Simulation summary

trigonal MoWNb [#156], (11-20) surface plane, 4.5 Å film
functional: DFT-PBEsol
work function: 4.49 eV

Pt2Mo-type MoNi2 [Immm], (001) surface, 7.6 Å film
functional: DFT-PBE
calculated band gap: 0.00 eV

tetragonal FeMn₃La₄Si₄ [#121]
functional: DFT-PBEsol
magnetic moment: 0.42 μB/atom

anhydrite II (CaSO₄), (100) surface plane, 3.5 Å film
functional: DFT-r2SCAN
electron affinity: 1.58 eV

monoclinic SnGeS₂ [#8]
functional: DFT-PBE
calculated smallest direct gap: 0.277 eV

tetragonal Si₂Ge₅C [#111]
functional: PET-OMat-S (machine-learned potential)
volume: 19.6 Å³/atom

Al₂Ti, (010)-oriented slab, about 12 Å thick
functional: WC
density of states within about 0.2 eV of the Fermi level: 0.478 states/eV per atom

cubic Sr₃AsBr₃ [#221]
functional: PET-OMat-S (machine-learned potential)
shear modulus (Hill average): 19.36 GPa
Young's modulus (Hill average): 47.27 GPa
elastic constant C11: 70.04 GPa
elastic constant C12: 7.30 GPa
elastic constant C44: 13.87 GPa
highest zone-centre vibration of the computed cell: 140.6 cm⁻¹

monoclinic Sn₄VS₁₀ [#12]
functional: PET-OMat-S+D3(BJ) (machine-learned potential)
volume: 21.5 Å³/atom

Ag2F [P-3m1], (10-10) surface, 5.0 Å film
functional: DFT (LDA)
work function: 6.26 eV

orthorhombic CSi₇ [#38], neutral Si vacancy defect (v(Si)) (site 3 of 5), 32-atom cell
functional: DFT-PBEsol
largest shift of a host atom: 0.596 Å

orthorhombic W₂Si₃Ge [#38]
functional: DFT-PBE
volume: 14.1 Å³/atom

trigonal GaIn₂Te₄ [#156], nanosheet, 2 layers
functional: PBE+D3(BJ)
density of states within about 0.2 eV of the Fermi level: 0.487 states/eV per atom

orthorhombic SnZrS₄ [#74], (110) surface plane, 5.1 Å film
functional: optB88-vdW
electron affinity: 5.01 eV

trigonal Co₂Fe [#164], (0001) surface plane, 18.5 Å film
functional: DFT-PBE
surface energy: 2.25 J/m2

tetragonal PbCsBr₃ [#140]
functional: DFT-PBE
volume: 42.1 Å³/atom
expt.: PbCsBr3 (Pnma): volume = 39.66 Å³/atom (293 K, diffraction)

tetragonal Cu₄BN₂Cl [#123], neutral Cl antisite on the N site (Cl(N)), 32-atom cell, from the pure elements
functional: DFT-PBEsol
formation energy: 2.08 eV

trigonal Si₃Ge₂Sn [#156]
functional: PET-OMAD-S (machine-learned potential)
elastic constant C44: 28.47 GPa
Poisson's ratio (Hill average): 0.287
Vickers hardness (empirical estimate): 5.123 GPa
longitudinal speed of sound in a polycrystal: 5.208 km/s
transverse speed of sound in a polycrystal: 2.848 km/s
elastic Debye temperature: 332.3 K

tetragonal GeHfSn₂O₈ [#115]
functional: HSE06@PBE
calculated band gap: 4.67 eV

monoclinic Sb₄SSeTe₄ [#6], nanosheet, 1 layer
functional: HSE06@PBE
calculated band gap: 1.20 eV

trigonal Sn₃CSi₂₀ [#156]
functional: GFN1-xTB (tight binding)
volume: 21.6 Å³/atom

monoclinic MoNb₃S₈ [#8], nanosheet, 2 layers
functional: rev-vdW-DF2
calculated band gap: 0.00 eV

GaP, (110) surface plane, 9.6 Å film
functional: PBE+D4
electron affinity: 4.38 eV
expt.: electron affinity = 3.45 eV (single crystal, (110) face, cleaved surface, approximate preliminary value, photoemission)

rhombohedral Bi₂ZnSe₄ [#166], nanosheet, 1 layer
functional: PBE+D3(BJ)
cleavage energy: 0.40 J/m2

monoclinic Ni₆GeSi₅ [#6]
functional: SevenNet-0 (machine-learned potential)
formation energy: -0.42 eV/atom

ScFeCl6, sheet
functional: DFT-r2SCAN
mean in-plane Young's modulus of the sheet: 22.19 N/m
largest spin moment on one atom: 4.002 μB

rhombohedral MoSTe [#160], nanosheet, 1 layer
functional: DFT-HSE06
calculated smallest direct gap: 2.075 eV

Co2AgCu [P4mm], (110) surface, 5.7 Å film
functional: MACE-MPA-0 (machine-learned potential)
surface energy: 1.50 J/m2

tetragonal NiCoFe₂ [#123], (110) surface plane, 4.1 Å film
functional: DFT-PBEsol
remark: doubtful: the cells may differ in a second way, such as a distortion that only some of them made, so their differences needn't come from the stated change
mean distance to the nearest neighbour: 2.343 Å
distance between the film's outermost nuclei: 2.190 Å
shortest distance between two atoms: 2.333 Å

TiNiSi2 [P4/mmm], neutral Si-on-Ti antisite, 32-atom cell, from the pure elements
functional: PET-OMat-S (machine-learned potential)
formation energy: 3.21 eV

monoclinic Zn₂Hg₃SeTe₄ [#8]
functional: PET-OMat-S+D3(BJ) (machine-learned potential)
bulk modulus: 44 GPa

TaWSe4 [C2/m]
functional: PBE+D3(BJ)
formation energy: -0.67 eV/atom